DFT results

Crystal; Space group; Functional; Result; measured
hexagonal GaSb3Ti5; P63/mcm; r²SCAN; "permittivity at 633 nm (ε1) 0.65; permittivity at 633 nm (ε2) 18"; -
triclinic C7H8AgN3O4; P-1; r2SCAN+rVV10; "electron density of states mass 5.2 m_e; effective density of conduction states at 300 K 3e+20 per cm³; distance to the next conduction band 0.04 eV; hole mass 12 m_e; hole density of states mass 12 m_e; effective density of valence states at 300 K 1e+21 per cm³"; -
orthorhombic Ag4AlCa; Cmmm; r²SCAN; "electrons per atom (filled shells, Ag 4d) 9.8; band centre from the Fermi level (filled shells, Ag 4d) -5.17 eV; electrons per atom (filled shells, Al 3p) 2.9; band centre from the Fermi level (filled shells, Al 3p) -2.76 eV"; -
tetragonal CoO2Rb5Se; P4/mmm; r2SCAN+rVV10; "electrons per atom (filled shells, Rb 4p) 6.0; band centre from the valence band top (filled shells, Rb 4p) -12.45 eV; electrons per atom (filled shells, Co 3d) 7.5; band centre from the valence band top (filled shells, Co 3d) -1.80 eV; electrons per atom (filled shells, O 2p) 5.2; band centre from the valence band top (filled shells, O 2p) -3.51 eV"; -
monoclinic Ba4O12PtRe2; C2/m; r²SCAN; "electron density of states mass 1.6 m_e; effective density of conduction states at 300 K 4.9e+19 per cm³; distance to the next conduction band 0.32 eV; hole mass 3.3 m_e; hole density of states mass 9.0 m_e; effective density of valence states at 300 K 6.7e+20 per cm³"; -
hexagonal IrP2Zr6; P-62m; r²SCAN; "mean Bader basin volume (Zr) 16.4 Å³; mean Bader basin volume (Ir) 26.9 Å³; mean Bader basin volume (P) 24.0 Å³"; -
monoclinic MoO6Sr2W; P21/c; r2SCAN+U; "calculated least direct gap 1.26 eV; calculated band gap with spin-orbit coupling 1.22 eV"; -
potassium chloride; -; r2SCAN+rVV10; volume 30.3 Å³ per atom; volume 31.08 Å³/atom (298 K, diffraction)